Relaxed structures from a DFT study of vanadium (V, which isn't a vacancy) on Hf's site in HfO2 (P42/nmc)

They can include metastable forms and reference structures, such as a clean host or a free molecule. Learned potentials proposed many of the starting structures, and made any amorphous part.

A periodic cell (Hf47O96V, charge -4, atomic moments summing to 2.7 μB), relaxed in r2SCAN:
144
Lattice="0 -7.1528 10.4038 7.1528 -10.7293 0 7.1528 10.7293 0" pbc="T T T"
O 0.875 0.826 0.101
O 8.029 -6.295 0.301
O 4.604 -6.183 0.307
O 8.158 -2.682 0.311
O 11.547 -2.704 0.329
O 4.618 -2.59 0.314
O 4.584 0.889 0.265
O 11.559 0.926 0.306
O 8.235 0.962 0.337
O 4.453 4.395 0.341
O 8.08 4.537 0.278
O 7.974 8.055 0.261
Hf 7.93 -8.179 1.219
Hf 7.96 -4.487 1.311
Hf 11.528 -4.505 1.322
Hf 4.403 -4.403 1.288
Hf 8.044 -0.862 1.298
Hf 11.513 -0.866 1.284
Hf 0.741 -0.849 1.277
Hf 8.019 2.741 1.323
Hf 11.551 2.733 1.265
Hf 7.933 6.29 1.322
Hf 4.311 -0.832 1.391
Hf 4.302 2.609 1.398
O 6.173 -4.252 2.249
O 2.497 -1.09 2.24
O 6.218 -0.815 2.222
O 6.187 -7.879 2.264
O 9.64 -7.828 2.261
O 9.768 -4.541 2.344
O 2.612 -4.326 2.268
O 13.286 -1.021 2.278
O 6.197 2.692 2.256
O 9.826 2.836 2.289
O 6.164 6.122 2.28
O 9.816 -0.9 2.359
O 7.794 -9.846 2.582
O 4.345 0.911 2.826
O 4.399 -6.057 2.885
O 7.871 -6.038 2.914
O 0.708 -2.78 2.877
O 11.534 -2.833 2.915
O 8.043 -2.678 2.894
O 11.569 0.938 2.856
O 8.07 0.953 2.883
O 8.031 4.534 2.873
O 4.406 -2.528 2.978
O 4.399 4.389 2.978
Hf 6.223 -9.833 3.815
Hf 9.661 -6.311 3.782
Hf 2.51 -2.608 3.782
Hf 6.18 0.901 3.758
Hf 6.131 -6.266 3.926
Hf 2.632 -6.181 3.928
Hf 6.227 -2.653 3.911
Hf 13.274 -2.667 3.942
Hf 6.22 4.451 3.911
Hf 9.771 -2.784 3.959
Hf 9.816 0.857 3.989
O 5.958 -11.593 4.811
O 5.956 -8.072 4.798
O 6.657 -0.837 4.751
V 2.811 0.902 4.797
O 6.667 2.65 4.756
O 6.27 -4.46 4.881
O 13.446 -4.47 4.891
O 2.766 -4.293 4.905
O 9.875 -0.995 4.895
O 9.873 2.762 4.857
O 9.889 -4.641 4.954
O 9.914 -7.828 5.107
O 2.777 -1.098 5.108
O 7.81 -9.835 5.319
O 7.92 -13.296 5.475
O 7.893 -6.372 5.49
O 4.453 -6.168 5.504
O 8.152 -2.787 5.515
O 11.619 -2.772 5.533
O 4.853 0.914 5.451
O 8.185 4.588 5.474
O 4.282 -9.839 5.557
O 11.982 -6.377 5.594
O 4.851 -2.539 5.616
O 8.375 0.892 5.601
Hf 8.052 -0.932 6.444
Hf 8.061 2.725 6.413
Hf 8.234 -11.487 6.524
Hf 8.229 -8.183 6.52
Hf 4.512 -8.018 6.45
Hf 8.058 -4.597 6.49
Hf 11.649 -4.597 6.486
Hf 0.902 -4.352 6.483
Hf 4.513 -4.339 6.464
Hf 11.67 -0.928 6.482
Hf 11.497 -8.135 6.597
Hf 4.362 -0.776 6.594
O 6.341 -11.575 7.433
O 6.33 -8.086 7.421
O 2.706 -8.012 7.489
O 2.721 -4.482 7.492
O 6.274 -4.462 7.497
O 13.424 -4.454 7.493
O 9.857 -4.394 7.5
O 9.85 -0.878 7.503
O 6.264 -0.781 7.47
O 6.264 2.674 7.463
O 9.829 -7.889 7.744
O 9.847 -11.755 7.753
O 0.902 -6.258 7.995
O 8.078 -13.517 8.113
O 4.509 -9.807 8.105
O 8.113 -9.835 8.07
O 4.519 -6.308 8.078
O 11.619 -6.186 8.111
O 8.076 -6.127 8.111
O 8.037 -2.592 8.09
O 11.67 -2.572 8.12
O 4.45 0.92 8.126
O 8.079 0.948 8.113
O 4.491 -2.728 8.154
Hf 2.716 -9.797 9.049
Hf 2.693 -6.298 8.996
Hf 13.445 -6.282 9.005
Hf 9.846 -2.601 9.037
Hf 6.292 -13.4 9.108
Hf 6.288 -9.786 9.07
Hf 6.274 -6.224 9.074
Hf 6.289 -2.692 9.112
Hf 6.316 0.884 9.064
Hf 9.841 -9.861 9.216
Hf 9.834 -6.218 9.175
Hf 2.7 -2.726 9.173
O 6.397 -11.585 10.045
O 6.553 -7.999 10.004
O 6.27 -15.241 10.069
O 2.765 -8.032 10.093
O 13.33 -8.038 10.07
O 2.69 -4.573 10.124
O 6.431 -4.462 10.075
O 9.938 -4.35 10.089
O 6.218 -0.894 10.092
O 9.943 -0.826 10.09
O 9.855 -11.675 10.205
O 9.86 -8.04 10.187

A periodic cell (Hf19O40V, charge +1), relaxed in HSE06 with forces of up to 0.24 eV/Å left:
60
Lattice="3.5764 7.1528 -5.2019 3.5764 7.1528 5.2019 7.1528 -3.5764 -5.2019" pbc="T T T"
O 9.902 2.814 -8.049
O 8.018 4.417 -7.573
Hf 6.277 4.436 -6.561
Hf 9.857 4.465 -6.435
O 6.245 6.188 -5.536
O 9.823 2.606 -5.438
O 6.279 2.757 -5.439
O 9.779 6.323 -5.426
O 13.36 9.863 -5.436
O 7.939 0.901 -4.98
O 4.271 4.382 -4.995
O 8.161 4.459 -4.979
O 11.759 7.979 -4.962
O 7.928 8.077 -4.842
Hf 4.469 6.151 -3.963
Hf 8.051 9.944 -3.962
Hf 8.079 -0.866 -3.937
Hf 4.502 2.652 -3.869
Hf 8.048 2.679 -3.9
Hf 8.017 6.227 -3.937
Hf 11.625 9.833 -3.902
Hf 11.516 6.261 -3.838
O 2.654 2.56 -2.965
O 6.24 5.964 -2.985
O 6.28 10.127 -2.987
O 6.35 -1.097 -2.812
O 9.828 2.57 -2.829
O 6.268 2.792 -2.828
O 9.746 6.459 -2.811
O 9.772 9.699 -2.847
O 7.973 0.912 -2.367
O 4.404 4.412 -2.379
O 8.125 4.45 -2.369
O 11.656 8.097 -2.372
O 8.117 11.678 -2.378
O 4.54 0.873 -2.269
O 7.75 8.033 -2.178
O 4.773 8.057 -2.181
Hf 2.665 4.503 -1.356
Hf 6.265 4.489 -1.377
Hf 6.257 11.601 -1.379
Hf 2.683 0.891 -1.305
Hf 6.294 0.908 -1.253
Hf 9.804 4.451 -1.252
V 6.261 8.045 -1.303
Hf 9.817 8.052 -1.231
O 6.25 6.557 -0.422
O 6.278 9.534 -0.424
O 2.704 2.749 -0.337
O 6.315 2.649 -0.234
O 9.896 6.19 -0.226
O 7.916 4.534 0.24
O 4.676 4.558 0.206
O 1.017 0.863 0.358
O 8.345 8.024 0.383
O 4.181 8.066 0.379
Hf 4.443 6.286 1.337
Hf 8.157 6.252 1.364
O 6.291 6.379 2.237
O 4.403 8.065 2.931

A periodic cell (Hf19O40V, net moment 1 μB), relaxed in HSE06 with forces of up to 0.16 eV/Å left:
60
Lattice="3.5764 7.1528 -5.2019 3.5764 7.1528 5.2019 7.1528 -3.5764 -5.2019" pbc="T T T"
O 9.872 2.783 -8.064
O 8.036 4.44 -7.551
Hf 6.293 4.451 -6.533
Hf 9.9 4.468 -6.473
O 9.828 2.628 -5.462
O 6.273 2.734 -5.462
O 6.256 6.218 -5.519
O 9.81 6.307 -5.457
O 13.373 9.853 -5.454
O 7.97 0.895 -4.952
O 4.332 4.428 -4.958
O 8.129 4.465 -4.952
O 11.728 8.005 -4.941
O 7.973 8.065 -4.88
Hf 8.071 -0.881 -3.923
Hf 4.481 2.669 -3.892
Hf 8.048 2.679 -3.894
Hf 4.477 6.203 -3.92
Hf 8.025 6.24 -3.923
Hf 11.556 6.256 -3.872
Hf 11.625 9.832 -3.904
Hf 8.044 9.888 -3.918
O 6.254 6 -2.967
O 6.266 10.095 -2.97
O 2.661 2.594 -2.935
O 9.843 2.597 -2.857
O 6.254 2.767 -2.857
O 9.802 9.733 -2.862
O 6.319 -1.037 -2.845
O 9.777 6.403 -2.846
O 4.52 0.879 -2.292
O 7.991 0.925 -2.339
O 4.408 4.432 -2.344
O 8.108 4.44 -2.34
O 11.639 8.077 -2.349
O 8.114 11.661 -2.344
O 4.685 8.035 -2.22
O 7.836 8.059 -2.218
Hf 2.683 0.891 -1.314
Hf 6.278 0.916 -1.269
Hf 9.82 4.443 -1.268
Hf 2.651 4.485 -1.33
Hf 6.256 4.509 -1.346
V 6.261 8.045 -1.265
Hf 9.774 8.047 -1.27
Hf 6.268 11.581 -1.347
O 6.246 6.445 -0.392
O 6.281 9.644 -0.393
O 2.692 2.718 -0.318
O 6.303 2.659 -0.252
O 9.866 6.206 -0.256
O 4.614 4.509 0.243
O 0.973 0.872 0.321
O 7.947 4.507 0.26
O 8.263 8.033 0.347
O 4.262 8.056 0.346
Hf 4.463 6.267 1.311
Hf 8.117 6.256 1.329
O 6.284 6.347 2.267
O 4.424 8.061 2.909

A periodic cell (Hf19O40V, charge -1, net moment 2 μB), relaxed in HSE06 with forces of up to 0.20 eV/Å left:
60
Lattice="3.5764 7.1528 -5.2019 3.5764 7.1528 5.2019 7.1528 -3.5764 -5.2019" pbc="T T T"
O 9.848 2.72 -8.083
O 8.056 4.457 -7.531
Hf 6.305 4.467 -6.497
Hf 9.912 4.475 -6.512
O 6.282 2.7 -5.492
O 9.817 2.661 -5.493
O 6.26 6.251 -5.477
O 9.822 6.29 -5.504
O 13.396 9.829 -5.477
O 8.036 0.883 -4.917
O 4.422 4.458 -4.915
O 8.062 4.479 -4.917
O 11.663 8.032 -4.924
O 8.018 8.059 -4.931
Hf 8.063 -0.91 -3.907
Hf 4.456 2.667 -3.912
Hf 8.05 2.681 -3.9
Hf 11.618 6.246 -3.921
Hf 4.484 6.252 -3.885
Hf 8.032 6.269 -3.903
Hf 8.036 9.835 -3.886
Hf 11.624 9.831 -3.907
O 6.278 -0.947 -2.892
O 2.67 2.648 -2.876
O 6.245 2.701 -2.887
O 9.854 2.667 -2.888
O 6.26 6.103 -2.891
O 9.82 6.312 -2.893
O 9.824 9.797 -2.879
O 6.259 9.992 -2.893
O 4.483 0.888 -2.332
O 8.027 0.93 -2.313
O 8.071 4.438 -2.313
O 4.434 4.45 -2.303
O 4.57 8.041 -2.333
O 7.951 8.052 -2.33
O 11.619 8.061 -2.328
O 8.089 11.642 -2.303
Hf 2.687 0.893 -1.305
Hf 6.262 0.931 -1.3
Hf 9.836 4.428 -1.302
Hf 2.641 4.47 -1.297
Hf 6.253 4.533 -1.295
V 6.259 8.042 -1.284
Hf 9.763 8.038 -1.31
Hf 6.269 11.555 -1.293
O 2.683 2.686 -0.276
O 6.282 2.684 -0.275
O 9.857 6.222 -0.302
O 6.262 6.341 -0.274
O 6.264 9.746 -0.276
O 0.926 0.877 0.268
O 4.523 4.477 0.288
O 8.014 4.48 0.278
O 4.341 8.048 0.279
O 8.186 8.042 0.282
Hf 4.487 6.268 1.287
Hf 8.055 6.267 1.281
O 6.273 6.293 2.326
O 4.465 8.052 2.869

A periodic cell (Hf19O40V, charge -2, net moment 3 μB), relaxed in HSE06 with forces of up to 0.20 eV/Å left:
60
Lattice="3.5764 7.1528 -5.2019 3.5764 7.1528 5.2019 7.1528 -3.5764 -5.2019" pbc="T T T"
O 9.856 2.685 -8.07
O 8.078 4.473 -7.492
Hf 9.985 4.485 -6.59
Hf 6.331 4.45 -6.407
O 6.324 2.607 -5.501
O 9.779 2.752 -5.501
O 9.837 6.225 -5.522
O 6.28 6.325 -5.49
O 13.459 9.741 -5.467
O 8.112 8.06 -4.972
O 8.174 0.875 -4.853
O 4.628 4.454 -4.926
O 7.927 4.485 -4.854
O 11.421 8.081 -4.853
Hf 8.093 -0.945 -3.914
Hf 4.413 2.687 -3.903
Hf 8.049 2.681 -3.88
Hf 4.478 6.265 -3.925
Hf 8.002 6.302 -3.913
Hf 11.6 6.261 -3.934
Hf 8.042 9.824 -3.925
Hf 11.624 9.833 -3.849
O 6.239 5.992 -2.96
O 6.281 10.101 -2.961
O 6.303 -0.902 -2.904
O 2.634 2.6 -2.877
O 6.227 2.697 -2.9
O 9.871 2.67 -2.9
O 9.795 6.269 -2.904
O 9.816 9.834 -2.866
O 4.502 0.912 -2.355
O 4.575 8.044 -2.42
O 7.945 8.048 -2.42
O 8.03 0.996 -2.256
O 4.366 4.389 -2.33
O 8.068 4.375 -2.258
O 11.597 8.045 -2.29
O 8.155 11.705 -2.329
Hf 2.684 0.89 -1.401
Hf 6.195 4.485 -1.407
Hf 9.688 8.029 -1.389
Hf 6.325 11.604 -1.407
Hf 6.259 0.942 -1.254
Hf 9.838 4.415 -1.254
Hf 2.615 4.487 -1.205
V 6.261 8.044 -1.015
O 2.668 2.611 -0.287
O 6.22 2.772 -0.265
O 9.842 6.288 -0.319
O 6.298 6.082 -0.194
O 6.228 10.006 -0.194
O 0.835 0.877 0.228
O 4.471 8.038 0.247
O 8.052 8.052 0.247
O 8.257 4.432 0.348
O 4.319 4.481 0.276
Hf 4.53 6.249 1.297
Hf 8.071 6.25 1.269
O 6.308 6.342 2.323
O 4.443 8.03 2.847

A periodic cell (Hf19O40V, charge -3, net moment 2 μB), relaxed in HSE06 with forces of up to 0.11 eV/Å left:
60
Lattice="3.5764 7.1528 -5.2019 3.5764 7.1528 5.2019 7.1528 -3.5764 -5.2019" pbc="T T T"
O 9.979 2.476 -8.103
O 8.256 4.392 -7.618
Hf 6.384 4.386 -6.659
Hf 9.878 4.571 -6.315
O 6.567 2.596 -5.782
O 9.637 2.658 -5.596
O 13.559 9.832 -5.457
O 6.191 6.069 -5.444
O 9.88 6.425 -5.409
O 8.099 0.731 -4.977
O 4.467 4.246 -4.979
O 8.101 4.563 -4.952
O 11.695 8.159 -5.018
O 7.923 7.923 -4.932
O 4.859 7.958 -4.626
Hf 8.03 2.656 -4.093
Hf 4.547 6.042 -4.011
Hf 11.601 6.372 -4.022
Hf 8.087 9.782 -4.041
Hf 4.31 2.549 -3.818
Hf 11.777 9.831 -3.835
Hf 8.044 -0.985 -3.736
Hf 8.058 6.273 -3.719
O 6.247 2.338 -3.174
O 9.893 10.237 -3.2
O 6.162 -0.753 -2.853
O 9.755 2.665 -2.931
O 2.519 2.71 -2.814
O 9.909 6.061 -2.776
O 6.218 6.275 -2.775
O 6.387 9.883 -2.845
O 7.857 4.266 -2.47
O 8.368 8.172 -2.516
O 4.548 4.301 -2.382
O 11.522 8.109 -2.435
O 8.101 0.769 -2.327
O 4.334 0.99 -2.317
O 8.067 11.761 -2.289
O 4.394 8.303 -2.13
Hf 6.228 0.953 -1.492
V 6.34 8.071 -1.549
Hf 9.649 4.339 -1.449
Hf 2.666 4.435 -1.323
Hf 6.306 11.478 -1.293
Hf 6.217 4.682 -1.194
Hf 9.851 7.756 -1.184
Hf 2.653 0.784 -1.12
O 6.007 2.699 -0.513
O 2.828 2.667 -0.29
O 6.177 9.72 -0.177
O 10.048 5.949 -0.125
O 6.176 6.397 -0.09
O 7.98 4.371 0.135
O 4.407 4.582 0.239
O 8.338 8.006 0.288
O 4.102 8.042 0.559
Hf 8.066 6.191 1.156
Hf 4.561 6.273 1.462
O 6.415 6.167 2.389
O 4.469 7.741 3.124

A periodic cell (Hf19O40V, charge -4, net moment 3 μB), relaxed in HSE06:
60
Lattice="3.5764 7.1528 -5.2019 3.5764 7.1528 5.2019 7.1528 -3.5764 -5.2019" pbc="T T T"
O 9.835 2.674 -8.063
O 8.021 4.54 -7.479
Hf 9.941 4.491 -6.702
Hf 6.286 4.472 -6.306
O 6.585 2.598 -5.556
O 9.804 6.241 -5.612
O 9.821 2.785 -5.494
O 6.453 6.418 -5.457
O 13.468 9.68 -5.423
O 11.517 8.02 -4.887
O 8.301 0.856 -4.77
O 4.793 4.41 -4.752
O 7.96 4.531 -4.787
O 8.346 8.206 -4.847
Hf 7.98 -1.075 -4.076
Hf 11.642 6.165 -4.001
Hf 8.018 2.673 -3.882
Hf 4.456 6.232 -3.868
Hf 7.994 6.405 -3.926
Hf 11.583 9.82 -3.869
Hf 4.279 2.596 -3.79
Hf 7.857 9.861 -3.699
O 6.261 -0.775 -2.979
O 9.822 6.448 -3.031
O 9.943 2.598 -2.867
O 6.147 2.726 -2.901
O 6.241 6.033 -2.905
O 9.792 9.811 -2.926
O 6.028 10.077 -2.88
O 2.529 2.806 -2.67
O 4.399 8.035 -2.689
O 4.408 0.888 -2.268
O 7.869 8.082 -2.331
O 11.611 8.235 -2.253
O 7.959 1.213 -2.23
O 4.349 4.42 -2.239
O 8.087 4.376 -2.249
O 8.036 11.307 -2.079
Hf 2.488 0.879 -1.531
Hf 6.194 4.473 -1.451
Hf 9.717 8.05 -1.446
Hf 6.161 11.578 -1.396
Hf 6.236 0.979 -1.215
Hf 9.803 4.335 -1.219
Hf 2.572 4.443 -1.141
O 10.207 6.248 -0.546
V 6.472 8.019 -0.428
O 6.537 2.849 -0.31
O 2.682 2.504 -0.212
O 6.349 6.001 -0.099
O 6.317 10.018 -0.075
O 0.891 0.711 0.019
O 4.391 8.087 -0.044
O 8.422 7.999 0.304
O 4.326 4.46 0.39
O 8.472 4.548 0.446
Hf 4.51 6.4 1.152
Hf 7.859 6.299 1.46
O 6.055 6.068 2.543
O 4.301 8.092 2.637

A periodic cell (Hf19O40V, charge -3, net moment 4 μB), relaxed in HSE06:
60
Lattice="3.5764 7.1528 -5.2019 3.5764 7.1528 5.2019 7.1528 -3.5764 -5.2019" pbc="T T T"
O 9.986 2.488 -8.097
O 8.252 4.393 -7.614
Hf 6.379 4.379 -6.656
Hf 9.87 4.563 -6.309
O 6.574 2.59 -5.783
O 9.645 2.653 -5.586
O 13.562 9.823 -5.451
O 6.203 6.069 -5.443
O 9.864 6.421 -5.404
O 8.101 0.729 -4.978
O 4.484 4.244 -4.986
O 11.671 8.168 -5.023
O 8.1 4.552 -4.949
O 7.923 7.929 -4.931
O 4.865 7.953 -4.616
Hf 8.029 2.647 -4.087
Hf 4.559 6.034 -4.004
Hf 11.599 6.378 -4.025
Hf 8.088 9.785 -4.04
Hf 4.311 2.544 -3.824
Hf 11.783 9.832 -3.829
Hf 8.035 -0.985 -3.737
Hf 8.065 6.274 -3.732
O 6.241 2.339 -3.174
O 9.893 10.222 -3.197
O 6.156 -0.741 -2.857
O 9.762 2.659 -2.925
O 6.383 9.887 -2.852
O 2.52 2.714 -2.818
O 9.912 6.058 -2.775
O 6.234 6.278 -2.77
O 7.859 4.259 -2.468
O 8.358 8.146 -2.507
O 4.548 4.311 -2.39
O 11.53 8.107 -2.435
O 8.098 0.779 -2.331
O 4.327 0.988 -2.32
O 8.067 11.752 -2.295
O 4.378 8.326 -2.125
V 6.316 8.101 -1.559
Hf 6.224 0.952 -1.49
Hf 9.648 4.341 -1.445
Hf 2.671 4.436 -1.321
Hf 6.303 11.488 -1.303
Hf 6.221 4.682 -1.196
Hf 9.854 7.753 -1.183
Hf 2.653 0.786 -1.117
O 5.99 2.702 -0.52
O 2.831 2.669 -0.295
O 6.169 9.739 -0.176
O 10.06 5.945 -0.123
O 6.19 6.403 -0.103
O 7.98 4.36 0.138
O 4.414 4.583 0.238
O 8.339 8.005 0.282
O 4.106 8.045 0.562
Hf 8.062 6.191 1.152
Hf 4.562 6.276 1.457
O 6.41 6.157 2.385
O 4.471 7.735 3.13

A periodic cell (Hf19O40V, charge +1), relaxed in DD-RSH-CAM with forces of up to 0.15 eV/Å left:
60
Lattice="3.5764 7.1528 -5.2019 3.5764 7.1528 5.2019 7.1528 -3.5764 -5.2019" pbc="T T T"
O 9.902 2.812 -8.052
O 8.02 4.416 -7.57
Hf 6.281 4.435 -6.559
Hf 9.855 4.463 -6.428
O 6.245 6.188 -5.542
O 9.821 2.604 -5.443
O 6.28 2.757 -5.443
O 9.777 6.324 -5.43
O 13.359 9.863 -5.439
O 7.938 0.902 -4.975
O 4.269 4.379 -4.994
O 8.162 4.46 -4.975
O 11.757 7.977 -4.957
O 7.927 8.075 -4.837
Hf 4.468 6.148 -3.968
Hf 8.053 9.943 -3.97
Hf 8.082 -0.867 -3.941
Hf 4.501 2.649 -3.868
Hf 8.049 2.681 -3.902
Hf 8.016 6.227 -3.94
Hf 11.625 9.832 -3.905
Hf 11.515 6.262 -3.836
O 2.653 2.559 -2.969
O 6.239 5.945 -2.997
O 6.283 10.147 -2.999
O 6.353 -1.098 -2.812
O 9.829 2.569 -2.833
O 6.269 2.792 -2.833
O 9.745 6.461 -2.811
O 9.77 9.702 -2.849
O 7.972 0.913 -2.364
O 4.404 4.409 -2.376
O 8.125 4.448 -2.365
O 11.654 8.099 -2.368
O 8.117 11.681 -2.377
O 4.541 0.872 -2.264
O 7.742 8.03 -2.174
O 4.781 8.06 -2.178
Hf 2.664 4.502 -1.358
Hf 6.266 4.486 -1.379
Hf 6.255 11.605 -1.379
Hf 2.685 0.893 -1.302
V 6.26 8.045 -1.303
Hf 6.294 0.912 -1.247
Hf 9.802 4.449 -1.247
Hf 9.819 8.051 -1.225
O 6.247 6.564 -0.428
O 6.28 9.526 -0.43
O 2.704 2.75 -0.341
O 6.317 2.651 -0.237
O 9.899 6.189 -0.228
O 7.917 4.536 0.245
O 4.678 4.561 0.208
O 1.018 0.862 0.363
O 8.362 8.023 0.394
O 4.163 8.069 0.391
Hf 4.443 6.292 1.333
Hf 8.158 6.253 1.365
O 6.29 6.38 2.234
O 4.403 8.064 2.938

A periodic cell (Hf19O40V, net moment 1 μB), relaxed in DD-RSH-CAM with forces of up to 0.21 eV/Å left:
60
Lattice="3.5764 7.1528 -5.2019 3.5764 7.1528 5.2019 7.1528 -3.5764 -5.2019" pbc="T T T"
O 9.873 2.782 -8.068
O 8.037 4.441 -7.546
Hf 6.293 4.451 -6.535
Hf 9.902 4.469 -6.472
O 9.829 2.629 -5.467
O 6.272 2.733 -5.467
O 6.257 6.218 -5.525
O 9.81 6.307 -5.46
O 13.374 9.851 -5.459
O 4.331 4.427 -4.954
O 7.97 0.896 -4.947
O 8.128 4.464 -4.947
O 11.727 8.005 -4.936
O 7.973 8.066 -4.875
Hf 8.072 -0.88 -3.924
Hf 4.483 2.669 -3.892
Hf 8.048 2.679 -3.893
Hf 4.477 6.201 -3.92
Hf 8.024 6.239 -3.923
Hf 11.554 6.256 -3.871
Hf 11.625 9.833 -3.904
Hf 8.044 9.891 -3.918
O 6.254 5.995 -2.974
O 6.266 10.099 -2.977
O 2.661 2.594 -2.94
O 9.842 2.598 -2.862
O 6.254 2.767 -2.861
O 9.802 9.734 -2.866
O 6.32 -1.038 -2.849
O 9.776 6.403 -2.85
O 4.519 0.879 -2.287
O 7.992 0.925 -2.334
O 4.408 4.432 -2.34
O 8.107 4.44 -2.335
O 11.638 8.076 -2.345
O 8.114 11.661 -2.34
O 4.69 8.036 -2.21
O 7.831 8.057 -2.209
Hf 2.683 0.891 -1.314
Hf 6.279 0.916 -1.269
Hf 9.82 4.443 -1.267
Hf 2.651 4.486 -1.331
Hf 6.255 4.511 -1.348
V 6.261 8.045 -1.265
Hf 9.773 8.046 -1.269
Hf 6.268 11.579 -1.349
O 6.246 6.451 -0.401
O 6.28 9.639 -0.402
O 2.691 2.718 -0.324
O 6.302 2.66 -0.257
O 9.866 6.206 -0.259
O 4.615 4.511 0.247
O 0.972 0.871 0.327
O 7.949 4.507 0.265
O 8.267 8.033 0.354
O 4.258 8.056 0.352
Hf 4.462 6.267 1.312
Hf 8.118 6.256 1.33
O 6.284 6.348 2.261
O 4.424 8.061 2.914

A periodic cell (Hf19O40V, charge -1, net moment 2 μB), relaxed in DD-RSH-CAM with forces of up to 0.22 eV/Å left:
60
Lattice="3.5764 7.1528 -5.2019 3.5764 7.1528 5.2019 7.1528 -3.5764 -5.2019" pbc="T T T"
O 9.847 2.719 -8.087
O 8.056 4.457 -7.526
Hf 6.305 4.467 -6.497
Hf 9.911 4.474 -6.512
O 6.282 2.7 -5.496
O 9.818 2.661 -5.498
O 6.261 6.252 -5.482
O 9.822 6.289 -5.509
O 13.396 9.829 -5.482
O 8.037 0.883 -4.912
O 4.422 4.458 -4.91
O 8.06 4.479 -4.912
O 11.662 8.032 -4.919
O 8.017 8.058 -4.926
Hf 8.063 -0.909 -3.907
Hf 4.456 2.668 -3.912
Hf 8.05 2.681 -3.9
Hf 11.619 6.247 -3.921
Hf 4.483 6.252 -3.885
Hf 8.032 6.269 -3.904
Hf 8.036 9.835 -3.886
Hf 11.624 9.831 -3.907
O 6.277 -0.947 -2.897
O 2.67 2.648 -2.88
O 6.246 2.7 -2.892
O 9.854 2.668 -2.892
O 6.26 6.101 -2.897
O 9.82 6.312 -2.897
O 9.825 9.798 -2.883
O 6.259 9.994 -2.899
O 4.483 0.889 -2.327
O 8.027 0.93 -2.308
O 8.071 4.438 -2.308
O 4.434 4.451 -2.298
O 4.569 8.041 -2.328
O 7.953 8.052 -2.325
O 11.619 8.061 -2.323
O 8.088 11.642 -2.298
Hf 2.687 0.893 -1.305
Hf 6.262 0.931 -1.3
Hf 9.836 4.428 -1.302
Hf 2.642 4.47 -1.297
Hf 6.253 4.533 -1.295
V 6.259 8.042 -1.284
Hf 9.764 8.038 -1.31
Hf 6.268 11.556 -1.293
O 2.683 2.686 -0.28
O 6.282 2.684 -0.28
O 9.856 6.222 -0.307
O 6.262 6.34 -0.279
O 6.264 9.747 -0.281
O 0.926 0.877 0.273
O 4.523 4.477 0.293
O 8.015 4.479 0.283
O 4.339 8.048 0.285
O 8.188 8.042 0.288
Hf 4.487 6.268 1.286
Hf 8.054 6.266 1.281
O 6.273 6.294 2.322
O 4.465 8.052 2.874

A periodic cell (Hf19O40V, charge -2, net moment 3 μB), relaxed in DD-RSH-CAM with forces of up to 0.21 eV/Å left:
60
Lattice="3.5764 7.1528 -5.2019 3.5764 7.1528 5.2019 7.1528 -3.5764 -5.2019" pbc="T T T"
O 9.855 2.684 -8.075
O 8.074 4.473 -7.489
Hf 9.978 4.484 -6.587
Hf 6.329 4.451 -6.404
O 6.323 2.609 -5.505
O 9.78 2.749 -5.506
O 9.839 6.226 -5.526
O 6.28 6.325 -5.493
O 13.46 9.741 -5.472
O 8.113 8.06 -4.968
O 4.628 4.455 -4.92
O 8.177 0.875 -4.849
O 7.923 4.485 -4.85
O 11.42 8.081 -4.848
Hf 8.093 -0.944 -3.914
Hf 4.415 2.688 -3.901
Hf 8.049 2.681 -3.879
Hf 4.478 6.265 -3.925
Hf 8.002 6.301 -3.913
Hf 11.602 6.26 -3.935
Hf 8.042 9.824 -3.925
Hf 11.624 9.834 -3.85
O 6.239 5.989 -2.964
O 6.281 10.103 -2.965
O 6.301 -0.903 -2.909
O 2.635 2.597 -2.882
O 6.228 2.697 -2.903
O 9.87 2.67 -2.902
O 9.796 6.27 -2.909
O 9.818 9.834 -2.871
O 4.559 8.044 -2.422
O 7.961 8.047 -2.421
O 4.502 0.913 -2.349
O 8.028 0.996 -2.251
O 4.367 4.389 -2.324
O 8.07 4.375 -2.253
O 11.6 8.046 -2.286
O 8.154 11.705 -2.323
Hf 2.684 0.89 -1.402
Hf 6.197 4.484 -1.409
Hf 9.694 8.03 -1.386
Hf 6.323 11.605 -1.408
Hf 6.259 0.942 -1.251
Hf 9.838 4.416 -1.252
Hf 2.617 4.485 -1.203
V 6.261 8.044 -1.03
O 2.667 2.61 -0.29
O 6.219 2.771 -0.27
O 9.84 6.288 -0.323
O 6.295 6.08 -0.198
O 6.231 10.009 -0.197
O 0.834 0.877 0.231
O 4.32 4.481 0.282
O 4.472 8.037 0.252
O 8.051 8.052 0.253
O 8.258 4.432 0.353
Hf 4.528 6.248 1.299
Hf 8.07 6.25 1.268
O 6.307 6.345 2.318
O 4.443 8.03 2.853
